Simulation summary

## B1 Ba2 C3 N3 [No. 160]
PBEsol results
calculated density: 3.74 g/cm3

## CO2 [I-42d]
HSE06 results
calculated smallest direct gap: 10.42 eV
calculated density: 3.23 g/cm3
formation energy ΔEcp relative to the most competing phases: 401 meV/atom
expt.: CO2 (cubic, Pa-3): density = 1.56 g/cm³ (194 K)

## Fe2 K1 O6 Sr1 [No. 225]
r²SCAN results
largest atomic magnetic moment: 2.97 Bohr magnetons
spontaneous magnetization: 0.82 T
magnitude of the spin polarization at the Fermi level: 45 %
energy of the lowest non-ferromagnetic order relative to the ferromagnetic state: 81.1 meV per magnetic atom

## Br6 H8 P2 Re1 [No. 225]
r2SCAN+rVV10 results
calculated density: 3.84 g/cm3
formation energy ΔEcp relative to the most competing phases: -9 meV/atom
energy of cohesion: 2.81 eV per atom

## O2H4SeBr2 [P1]
r2SCAN+rVV10 results
calculated density: 2.98 g/cm3
formation energy ΔEcp relative to the most competing phases: 67 meV/atom
energy of cohesion: 2.99 eV per atom

## cobalt monogermanide [No. 62], non-spin-polarized
r²SCAN results
shear modulus of elasticity: 80 GPa
E-modulus: 207 GPa

## B3 Ca4 Na1 O9 [No. 40]
an optimally tuned hybrid results
calculated band gap Eg: 7.5 eV

## chromium diphosphide [No. 12]
r²SCAN results
calculated density: 5.04 g/cm3
formation energy ΔEcp relative to the most competing phases: 77 meV/atom
energy of cohesion: 3.77 eV per atom
total density of states (TDOS) at EF: 0.20 per eV per atom

## Li4CuTeO6 [C2/m]
r²SCAN results
net magnetization: 0.0 Bohr magnetons per atom

## Sr2ScF7 [P21/c]
r²SCAN results
optical dielectric constant calculated with r2SCAN: 2.36

## Co1 K1 Na1 O3 [No. 4], transition: Néel
r2SCAN linear response results
linear-response Curie–Weiss temperature ΘCW: -1025 K
linear-response magnon bandwidth W: 128 meV
spin-wave speed c from linear-response exchange parameters: 52.4 km/s

## pseudobrookite iron(III) titanate
r2SCAN+U results
shear modulus of elasticity: 72.7 GPa
E-modulus: 193 GPa

## MgSnN2 [R-3m]
HSE06 results
calculated band gap Eg: 3.1 eV
expt.: MgSnN2 (alloy, Fm-3m): band gap = 2.3 eV

## lithium nickelate [No. 13]
PBE+U results
formation energy from the elements: -1.4 eV per atom
expt.: LiNiO2 (R-3m): formation enthalpy = -593.2 kJ/mol, or -1.537 eV/atom (powder, 298 K, high-temperature oxide melt drop solution calorimetry)

## F4 K2 Mn1 O1 [No. 123], transition: Néel
r2SCAN+U fit to orders, mean field results
MFA antiferromagnetic transition temperature T_N by energy-mapping analysis: 462 K

## Ag1 F6 Ga1 Tl2 [No. 225]
r2SCAN+rVV10 results
bulk modulus: 66 GPa

## Cl4 Co1 Cs1 [No. 88]
r2SCAN+U+rVV10 results
largest atomic magnetic moment: 2.86 Bohr magnetons
spontaneous magnetization: 0.00 T
energy of the lowest non-ferromagnetic order relative to the ferromagnetic state: -4 meV per magnetic atom

## K4 O3 Tl2 [No. 12]
r²SCAN results
calculated band gap Eg: 1.8 eV

## Ga1 K1 S6 Sn2 [No. 1]
r²SCAN results
calculated density: 3.31 g/cm3
formation energy ΔEcp relative to the most competing phases: 27 meV/atom
energy of cohesion: 3.56 eV per atom

## Al3 Ge3 Hf2 [No. 115]
r²SCAN results
atomic volume: 17 Å³/atom

## Cu2 Mn1 O3 [No. 8]
r2SCAN+U results
atomic volume: 11 Å³/atom

## CaPd6B3 [P-6m2]
r²SCAN results
net magnetization: 0.0 Bohr magnetons per atom

## KMnO2 [C2/m]
r2SCAN+U+rVV10 results
largest atomic magnetic moment: 3.33 Bohr magnetons
spontaneous magnetization: 0.00 T
energy of the lowest non-ferromagnetic order relative to the ferromagnetic state: -48 meV per magnetic atom

## zinc manganese oxide [No. 88]
r²SCAN results
atomic volume: 11 Å³/atom
expt.: ZnMn2O4 (I41/amd): volume = 10.80 Å³/atom (diffraction)

## In2 S4 Si1 [No. 82]
r²SCAN results
calculated density: 3.54 g/cm3
formation energy ΔEcp relative to the most competing phases: 82 meV/atom
energy of cohesion: 3.69 eV per atom

## Cd1 Pb3 Sr5 [No. 193]
r²SCAN results
calculated density: 6.01 g/cm3
formation energy ΔEcp relative to the most competing phases: 71 meV/atom
energy of cohesion: 2.65 eV per atom
total density of states (TDOS) at EF: 0.77 per eV per atom

## ThMgSn [I4/mmm]
r²SCAN results
net magnetization: 0.0 Bohr magnetons per atom

## molybdenum sulfoselenide [No. 164]
r2SCAN+D4 results
vacuum-level shift from one side of a freestanding layer to the other: 0.75 eV

## O3 Sc1 Ti1 [No. 9]
r2SCAN+U results
atomic volume: 11 Å³/atom

## Li1 Nb2 Se4 [No. 164]
r2SCAN+rVV10 results
net magnetization: 0.0 Bohr magnetons per atom

## InMo3Se3 [P63/m]
r²SCAN results
calculated density: 6.66 g/cm3
formation energy ΔEcp relative to the most competing phases: -5 meV/atom
energy of cohesion: 4.36 eV per atom

## Mn1 Os1 Ru1 [No. 38]
PBE results
calculated density: 14.58 g/cm3
formation energy ΔEcp relative to the most competing phases: 24 meV/atom
energy of cohesion: 6.35 eV per atom
total density of states (TDOS) at EF: 0.91 per eV per atom